Simulation summary

Within GGA-PBEsol, Fe1 O2 Sr1 in P4/mmm, #123 (+0.8% equibiaxial strain in (001)) is found to have a lattice constant a of 3.868 Å, a lattice constant c of 3.452 Å, a density of 5.641 g/cm³, a mean distance to the nearest neighbour of 2.099 Å, a shortest distance from O to its first shell of neighbours of 1.934 Å and a longest distance from O to its first shell of neighbours of 1.934 Å. Experiment gives unstrained Fe1 O2 Sr1 (P4/mmm) a = 3.991, c = 3.475 Å (295 K, synchrotron powder X-ray diffraction). ordered Hf0.5Zr0.25Ti0.25S2 in I-4, #82 was studied in GGA-PBE, where its calculated smallest direct gap equals 0.685 eV. moschelite (HgI) in I4/mmm (+1.5% uniaxial strain along [100]) was studied in HSE06@PBE, where its calculated smallest direct gap equals 2.603 eV. C1 Hf1 N1 Nb1 in P3m1, #156 was studied in PET-OMat-S (machine-learned potential), where its volume equals 11.9 Å³/atom. Within r²SCAN, Br2 Ca6 Cl1 P3 in P31m, #157 is found to have an electron effective mass of 0.78 m_e. Within SevenNet-0 (machine-learned potential), Nd1 O3 Ru1 in Pm-3m, #221 (remark: without LO-TO splitting) is found to have a highest zone-center phonon of 683 cm-1. A 2D sheet of Pt1 S1 Se1 (ε_biax = +1.2% in plane) was studied in CHGNet 0.3.0 (machine-learned potential), where its energy relative to the unstrained cell equals 1.494 meV/atom and its mean in-plane stress, positive in tension equals 0.464 N/m. Within GGA-PBE, N3 Sc2 Y1 in C2/m, #12 is found to have a mean distance from the Y site to its 6 nearest neighbours of 2.380 Å. CoPd2NiGe4 in Pm (-0.5% biaxial strain in the (001) plane) was studied in GGA-PBEsol, where its volume equals 14.3 Å³/atom. HfZrO4 in P-4m2 was studied in GGA-PBEsol, where its lattice constant a equals 3.569 Å, its lattice constant c equals 5.154 Å, its density equals 8.440 g/cm³, its mean distance to the nearest neighbour equals 2.067 Å, its shortest distance from Zr to its first shell of neighbours equals 2.073 Å and its longest distance from Zr to its first shell of neighbours equals 2.073 Å. Co3NiSi8 in Pm-3m (at 16 GPa) was studied in GGA-PBEsol, where its volume equals 11.8 Å³/atom. ordered W0.5Mo0.5Se1.5Te0.5 in P3m1, #156 (uniaxially strained by -2.25% along [1-100], zero transverse strain) was studied in LDA, where its energy relative to the unstrained cell equals 6.866 meV/atom and its uniaxial stress, positive in tension equals -4.646 GPa.